GaTlPAs in Pmm2; DFT (LDA); atomic volume: 24.3 Å^3/atom
lead zirconium tin oxide (Pb3Zr2SnO9) in Amm2; DFT-PBE; atomic volume: 14.8 Å^3/atom
wurtzite GaSb in P63mc, at 1 GPa; DFT-PBEsol; atomic volume: 28.0 Å^3/atom
ordered YIn0.5Ga0.5O3 in P-3m1; vdW-DF-C09; atomic volume: 14.2 Å^3/atom
ordered W0.5Mo0.5GeSi in Amm2, under biaxial strain of +1% in the (001) plane; DFT-PBE; atomic volume: 14.7 Å^3/atom
intermetallic RuRhAl2 in P2/m, P2/m ordering; DFT-PBE; atomic volume: 13.6 Å^3/atom
α-SnSe in Pnma; r2SCAN+rVV10; atomic volume: 27.3 Å^3/atom; vs observed: SnSe (Fm-3m): volume 27.27 Å³/atom (diffraction)
VCoNiSi3 in R3m; DFT-r2SCAN; atomic volume: 12.9 Å^3/atom
CoNi3Si8 in C2/m, +1.5% biaxial strain in the (010) plane; GFN1-xTB (tight binding); atomic volume: 14.7 Å^3/atom
silicon-III; Tersoff (force field); atomic volume: 18.3 Å^3/atom; vs observed: volume 18.26 Å³/atom (diffraction)
ZrTiSi2 in Cmmm; BLYP (remark: doubtful: it relaxed to a cell whose proportions differ from the given one's by over 8%); atomic volume: 17.8 Å^3/atom
fcc Ir in Fm-3m, at 8 GPa; MACE-MPA-0 (machine-learned potential); atomic volume: 14.1 Å^3/atom; vs observed: Ir (Fm-3m) at ambient pressure: volume 14.15 Å³/atom (diffraction)
Ba3HfTi2O9 in Cmmm; DFT-r2SCAN; atomic volume: 13.4 Å^3/atom
ReMo3S6Se2 in P3m1; PBE+D3(BJ); atomic volume: 17.7 Å^3/atom
wurtzite SiGe in P63mc; GFN1-xTB (tight binding); atomic volume: 23.2 Å^3/atom
LiTaO3 (lithium tantalate) in P4/mbm; DFT (LDA); atomic volume: 11.0 Å^3/atom; vs observed: LiTaO3 (R3c): volume 10.57 Å³/atom (293 K, diffraction)
barium strontium nickel phosphide (Ba2SrNi6P6) in Immm; DFT-PBE; atomic volume: 17.9 Å^3/atom
Li7VAs4 in C2/c; PET-OMat-S+D3(BJ) (machine-learned potential); atomic volume: 16.7 Å^3/atom
ordered W0.5Mo0.5S1.75Se0.25 in P3m1; PBE+D3(BJ); atomic volume: 17.6 Å^3/atom
titanium tantalum silicide (TiTa2Si6) in C222, +0.8% uniaxial deformation along [100]; PET-MAD-S 1.6 (machine-learned potential); atomic volume: 14.2 Å^3/atom
dysprosium europium palladium germanide (Dy3EuPd4Ge4) in Pmmn; PBE+U; atomic volume: 20.2 Å^3/atom
hafnium zirconium niobium oxide (HfZr2NbO8) in I-4, -2% uniaxial deformation along [001]; DFT-PBE; atomic volume: 11.2 Å^3/atom
ordered CdS0.5Se0.5 in Cm; DFT (LDA); atomic volume: 25.9 Å^3/atom
scandium indium aluminum oxide (ScIn2AlO6) in P-6m2; DFT-PBEsol; atomic volume: 11.8 Å^3/atom